[PBE] B1 InN: volume = 13 Å³ per atom [lab value: InN (P63mc): volume 15.39 Å³/atom (diffraction)]
[MACE-MPA-0 (machine-learned potential)] monoclinic Nb₂W₅ (C2/m), -1.5% isotropic strain within the (010) plane: volume = 16 Å³ per atom
[LDA] stannite Cu₂HgSiTe₄: volume = 27 Å³ per atom
[LDA] Cu (Fm-3m): volume = 11 Å³ per atom [lab value: volume 11.83 Å³/atom (diffraction)]
[PBE+D3(BJ)] rhombohedral Sb₂SSeTe (R3m), -0.75% isotropic strain within the (0001) plane: volume = 27 Å³ per atom
[Tersoff (force field)] orthorhombic GeSi₃ (Pmn2₁), +0.75% isotropic strain within the (001) plane: volume = 21 Å³ per atom
[PET-MAD-S 1.6+D3(BJ) (machine-learned potential)] tetragonal CdTeMoO₆ (P4̄2₁m), +2% isotropic strain within the (001) plane: volume = 14 Å³ per atom [lab value: unstrained CdTeMoO6 (P-421m): volume 14.07 Å³/atom (293 K, diffraction)]
[PBE] tetragonal TiNbN₂ (I4₁/amd): volume = 10 Å³ per atom
[optB86b-vdW] rhombohedral Ti₄Cr₂AlSn (R3̄m): volume = 15 Å³ per atom
[PET-OMAD-S (machine-learned potential)] orthorhombic Zn₂SSe (Ima2): volume = 21 Å³ per atom
[PET-OMat-S (machine-learned potential)] tetragonal Cd₅S₂Se₂Te (I4̄m2): volume = 30 Å³ per atom
[PBEsol] monoclinic HfTiMo₂Si₈ (Pm), +0.8% isotropic strain within the (100) plane: volume = 15 Å³ per atom
[r2SCAN] monoclinic Zr₃Ge₃N₈ (C2): volume = 13 Å³ per atom
[rev-vdW-DF2] TaMo2ReS8 (Pmm2), -1.5% biaxial strain in the (010) plane: volume = 18 Å³ per atom
[PBE] tetragonal Sr₂TiRuO₆ (I4/m), +0.5% isotropic strain within the (001) plane: volume = 12 Å³ per atom
[PBEsol] orthorhombic LaPt (Cmcm): volume = 24 Å³ per atom
[PET-OMAD-S (machine-learned potential)] monoclinic Sc₅InN₆ (C2/m): volume = 11 Å³ per atom
[PET-OMat-S (machine-learned potential)] rhombohedral CaCeFe₂O₆ (R32), pressure: 2 GPa: volume = 12 Å³ per atom
[r2SCAN+D3(BJ)] CdI2-type MgI₂, -1.6% isotropic strain within the (0001) plane: volume = 34 Å³ per atom [lab value: unstrained MgI2 (P-3m1): volume 34.18 Å³/atom (150 K, diffraction)]
[PET-OMAD-S (machine-learned potential)] ScHfMo2Ga2 (Amm2): volume = 17 Å³ per atom
[PBE] trigonal RbAgI₂ (P3̄m1), pressure: 3 GPa: volume = 34 Å³ per atom
[PBE] trigonal Cd₂PI (P3m1): volume = 34 Å³ per atom
[PBEsol] monoclinic Fe₂CoMn (P2/m): volume = 11 Å³ per atom
[SevenNet-0 (machine-learned potential)] triclinic SrGe₂O₅ (P1̄): volume = 12 Å³ per atom